First-principles data

We ran HSE06@PBE on a two-dimensional crystal of InBiSe₂Te (R3m) (3-layer) and found that its calculated energy band gap is 0.94 eV.

We ran vdW-DF on Cd6Te5Se (Cm) and found that its calculated energy band gap is 0.34 eV.

When Pb2ZrTiO6 (P4mm) is calculated with DFT (PBE), the calculated energy band gap is 2.27 eV.

When the GeSiN₂O (001) surface (P2₁) (slab thickness = 9.6 Å) is calculated with WC, the calculated energy band gap is 2.69 eV.

We ran rVV10 on a sheet of PbO (P4/nmm) (3 layers) and found that its calculated energy band gap is 1.56 eV. Experiment gives bulk PbO (tetragonal alpha-PbO (litharge), P4/nmm) a band gap of 1.8 eV (single crystal, reflectivity).

When indium gallium phosphide (InGaP₂) (Pmn2₁) is calculated with HSE06@PBE, the calculated energy band gap is 1.53 eV. When Ga0.5In0.5P (alloy, F-43m) is measured, the band gap is 1.9 eV (298 K, direct, random alloy (disordered Ga/In)).

When Li2CdGeO4 (C2221) is calculated with PBE+D3, the calculated energy band gap is 2.40 eV.

We ran HSE06@PBE on Mo₂SSe₃ (Cm) and found that its calculated energy band gap is 1.16 eV.

When rubidium iridium copper carbide (Rb₄IrCuC₄) (P-3m1) is calculated with DFT (PBEsol), the calculated energy band gap is 0.68 eV.

We ran hybrid DFT (HSE06) on the (11-20) facet of calcium zinc phosphide (CaZn₂P₂) (P-3m1) (slab thickness = 4.0 Å) and found that its calculated energy band gap is 2.38 eV.

When a thin film exposing the (100) face of hafnium oxide (ca. 8 Å thick, outermost oxygen exchanged for sulfur) is calculated with DFT (PBEsol), the calculated energy band gap is 1.52 eV.

When the (10-10) facet of molybdenum chromium nitride (Mo₃CrN₄) (P-3m1) (slab thickness = 7.3 Å) is calculated with DFT (PBEsol) (remark: doubtful), the calculated energy band gap is 0.00 eV.

We ran HSEsol on the (11-20) surface of Hg2Zn3S5 (R3m) (5.9 Å film) and found that its calculated energy band gap is 2.72 eV.

We ran PBE+D3(BJ) on a two-dimensional crystal of Al₂SeS (R3m) (2-layer) and found that its calculated energy band gap is 1.71 eV.

We ran WC on the (010) facet of lautite (CuAsS) (Pnma) (slab thickness = 7.5 Å) and found that its calculated energy band gap is 0.00 eV.

When the (010) facet of tungsten vanadium oxide (WVO₄) (Cmmm) (slab thickness = 3.4 Å) is calculated with WC, the calculated energy band gap is 0.00 eV.

We ran DFT (PBE) on the (111) facet of MoIr₃ intermetallic (Pm-3m) (slab thickness = 4.4 Å) and found that its calculated energy band gap is 0.00 eV.

When TiSnS2Se2 (P2/m) is calculated with PW91, the calculated energy band gap is 0.00 eV.

When rhombohedral bismuth selenide is calculated with HSE06@PBE, the calculated energy band gap is 0.52 eV. Experiment gives it a band gap of 0.27 eV (tetradymite, 298 K).

When Al₂GeSiO₇ (Cm) is calculated with HSE06@PBE, the calculated energy band gap is 5.59 eV.

When the WNbCN (11-20) surface (P3m1) (slab thickness = 5.9 Å) is calculated with BLYP, the calculated energy band gap is 0.00 eV.

We ran DFT (r2SCAN) on the (110) facet of CuIn₄ intermetallic (Ccce) (slab thickness = 5.4 Å) and found that its calculated energy band gap is 0.00 eV.

When the (001) surface of anatase-type SnO2 (I41/amd) (20.8 Å film) is calculated with hybrid DFT (HSE06) (remark: doubtful: the step to a band edge, which was taken from another method's bands, may not hold here), the calculated energy band gap is 1.27 eV. Measurements on bulk SnO2 (rutile, P42/mnm) find a band gap of 3.5 eV.

When In2AlP2Sb (I4mm) is calculated with DFT (PBE), the calculated energy band gap is 0.00 eV.